Simulation summary

1. Sn4Se5S3 (Cm), -1% biaxial strain in the (010) plane: HSE06@PBE calculated band gap 1.12 eV
2. Cu7 In1 O4 (C2/m), -3% biaxial strain in the (001) plane, other dimensions held: revTPSS calculated band gap 0.00 eV
3. BaCaNb2O6 (P4/mmm), +1.5% biaxial strain in the (110) plane: PBEsol calculated band gap 0.00 eV
4. Cd2SSe (P-4m2), +3% biaxial strain in the (001) plane: PBE0@PBE calculated band gap 2.21 eV
5. Hf1 N2 Zr1 (C2/m), +2% uniaxial strain along [100]: PBE calculated band gap 0.00 eV
6. beta-Si3N4 (P63/m), started as P63/m: HSE03 calculated band gap 5.50 eV; vs experimental value: Si3N4 (amorphous): band gap = 5.0 eV (approximate value)
7. S1 Te1 W1 (P3̄m1), -2.25% biaxial strain in the (0001) plane, other dimensions held: GW (G0W0@PBE) calculated band gap 0.77 eV
8. Se5 Te4 (P1), P1 order with 67% unlike pairs: PBE (remark: doubtful: the gap is so narrow that the bands may be crossed or inverted) calculated band gap 0.12 eV
9. Ga1 In2 P1 Sb2 (I4̄m2), -2% uniaxial strain along [001]: PBE0 calculated band gap 1.00 eV
10. S1 Se5 Sn5 Te4 (P3m1): PBE+D3(BJ) calculated band gap 0.00 eV
11. Li2 Nb1 O6 Sb1 (R3): HSE06@PBE calculated band gap 4.69 eV
12. Ge1 O4 Sn3 (Cm): HSE06@PBE calculated band gap 2.15 eV
13. Al6 Nb1 Ta1 (C2/m), +0.8% uniaxial strain along [001]: r2SCAN calculated band gap 0.00 eV
14. Pb3SnS2Te2 (P4/mmm): SCAN calculated band gap 0.00 eV
15. Ag1 B2 Co1 (Amm2): r2SCAN calculated band gap 0.00 eV
16. wurtzite GaP: GW (G0W0@PBE) calculated band gap 2.02 eV; vs experimental value: GaP (wurtzite, P63mc): band gap = 2.13 eV (nanostructure, 4 K)
17. Cd1 Se5 Zn4 (R3m), -1.5% biaxial strain in the (0001) plane: PBEsol calculated band gap 0.76 eV; vs experimental value: Cd0.2Zn0.8Se (alloy, zincblende, F-43m): band gap = 2.37 eV (film, 300 K, spectroscopic ellipsometry)
18. Hf1 S4 Zr1 (P4/nbm): LDA calculated band gap 0.56 eV
19. Al1 Ga1 In1 P3 (P3m1): PBEsol calculated band gap 1.06 eV
20. antiperovskite Ti₃AlN, +1.5% uniaxial strain along [110]: mBJ calculated band gap 0.00 eV
21. SrAl2ZrO6 (I-42m): PBEsol calculated band gap 2.82 eV
22. Al4 As1 P3 (Cm), -3.6% uniaxial strain along [010], other dimensions held: HSE06@PBE calculated band gap 1.83 eV
23. C1 Ge2 Sn1 (P3m1): r²SCAN+rVV10 calculated band gap 0.00 eV
24. La1 O3 Ti1 (P3m1), on the lattice of LaScO3: HSEsol calculated band gap 0.00 eV; vs experimental value: unstrained La1 O3 Ti1 (Pnma): band gap = 0.1 eV (300 K, optical conductivity)